r²SCAN+rVV10 run on lead sulphide (PbS) in No. 62 finished: cell volume per atom = 26.2 Å^3/atom [measured: PbS (Fm-3m): volume 25.86 Å³/atom (120 K, diffraction)]
DFT (r2SCAN) run on dihafnium sulfide (Hf2S) in No. 12 finished: cell volume per atom = 20.6 Å^3/atom